First-principles data

With r²SCAN, we obtain for Ni3S (C2/m, no. 12) (under an applied pressure of 15 GPa) a mean atomic volume of 10.8 Å^3/atom.
With r²SCAN, we obtain for AuCu3Mg6 (Amm2, no. 38) a mean atomic volume of 17.0 Å^3/atom.
Experiment gives TiC (Fm-3m) a volume of 10.13 Å³/atom (diffraction). With PET-OMat-S (machine-learned potential), we obtain for rock-salt TiC (Fm-3m) a mean atomic volume of 10.2 Å^3/atom.
With HSE06, we obtain for CoPtNi6 (P-6m2) (remark: doubtful: the cell isn't fully relaxed) a mean atomic volume of 12.2 Å^3/atom.
Calculations on GeMn (P213, no. 198) (ε_biax = -2% in the (111) plane) with PBEsol yield a mean atomic volume of 12.5 Å^3/atom.
With PBEsol, we obtain for CoV (Pm-3m, no. 221) (uniaxial strain ∥ [110]: -1%) a mean atomic volume of 11.6 Å^3/atom.
Calculations on InMnNi6 (P4/mmm, no. 123) with MS2 (remark: doubtful) yield a mean atomic volume of 11.7 Å^3/atom.
With r²SCAN, we obtain for PtNi2Ge4 (R-3m) (+2.4% biaxial strain in the (0001) plane) a mean atomic volume of 15.8 Å^3/atom.
In experiments on Se2Ti (P-3m1), the volume is 21.60 Å³/atom (diffraction). Calculations on Se2Ti (P63/mmc, no. 194) with r2SCAN+D3(BJ) yield a mean atomic volume of 22.1 Å^3/atom.
Calculations on Pd3Bi2Se2 (C2/m) (-0.75% uniaxial strain along [001]) with r²SCAN yield a mean atomic volume of 22.3 Å^3/atom.
Calculations on Ir2RhSe8 (P-1) with r²SCAN yield a mean atomic volume of 19.8 Å^3/atom.
Calculations on InTeTl (C2/m, no. 12) with PBEsol yield a mean atomic volume of 31.8 Å^3/atom.
Calculations on BaInSrZn6 (P-3m1, no. 164) (P-3m1 ordered phase, 100% dissimilar pairs) with PBEsol yield a mean atomic volume of 21.2 Å^3/atom.
Calculations on Ni3Pt2Si4 (P3m1, no. 156) with HSE06 (remark: doubtful: it relaxed to a cell whose proportions differ from the given one's by over 8%) yield a mean atomic volume of 13.8 Å^3/atom.
Calculations on CaOsFeP2 (I-4m2) with LDA yield a mean atomic volume of 14.6 Å^3/atom.
Calculations on ScB3N4 (Amm2) (Ima2 order) with r²SCAN yield a mean atomic volume of 8.2 Å^3/atom.
In the lab, unstrained Ni (Fm-3m) shows a volume of 10.94 Å³/atom (293 K, diffraction). Calculations on Ni (Fm-3m, no. 225) (uniaxial strain ∥ [111]: -0.75%) with MACE-MPA-0 (machine-learned potential) yield a mean atomic volume of 10.9 Å^3/atom.
Calculations on KGaTe2 (I-42d) with MS0 yield a mean atomic volume of 37.2 Å^3/atom.
In the lab, CdSe (P63mc) shows a volume of 28.05 Å³/atom (diffraction). With r²SCAN, we obtain for sphalerite-type CdSe a mean atomic volume of 28.9 Å^3/atom.
Calculations on AgIn5 (I4/mcm, no. 140) (under an applied pressure of 1 GPa) with SevenNet-l3i5 (machine-learned potential) yield a mean atomic volume of 25.5 Å^3/atom.
With r²SCAN, we obtain for Sc2SeSn (Cmcm, no. 63) a mean atomic volume of 22.2 Å^3/atom.
Measurements on Pd3Ti (Pm-3m) find a volume of 13.94 Å³/atom (diffraction). With PBEsol, we obtain for L12 Pd3Ti (Pm-3m, no. 221) a mean atomic volume of 14.5 Å^3/atom.
With HSE06, we obtain for CuInMgTe3 (Cm, no. 8) a mean atomic volume of 31.7 Å^3/atom.
In experiments on O4RuSr2 (I4/mmm), the volume is 13.75 Å³/atom (diffraction). Calculations on layered perovskite O4RuSr2 (I4/mmm, no. 139) with r²SCAN yield a mean atomic volume of 13.6 Å^3/atom.
With PBEsol, we obtain for BaO6SrTi2 (Imm2, no. 44) a mean atomic volume of 12.3 Å^3/atom.
With PET-MAD-S 1.6 (machine-learned potential), we obtain for Al4Ga3P6Sb (R3m, no. 160) a mean atomic volume of 21.5 Å^3/atom.
With PBEsol, we obtain for CuAl3In2Se8 (P-4) a mean atomic volume of 24.8 Å^3/atom.
Calculations on GeNbO4 (Cmmm, no. 65) (ε_biax = +1% in the (001) plane) with r²SCAN yield a mean atomic volume of 10.7 Å^3/atom.
With PET-OMAD-S (machine-learned potential), we obtain for AlRuTi (Amm2, no. 38) (uniaxial strain ∥ [001]: -1.5%) a mean atomic volume of 15.0 Å^3/atom.
Calculations on AgHfScSe4 (Imma, no. 74) with PBEsol yield a mean atomic volume of 24.2 Å^3/atom.
With PET-OMat-S (machine-learned potential), we obtain for CaRuSi3 (Cmmm, no. 65) a mean atomic volume of 18.4 Å^3/atom.
With r²SCAN, we obtain for Ta8Ru3Zn (P4/mmm) a mean atomic volume of 16.5 Å^3/atom.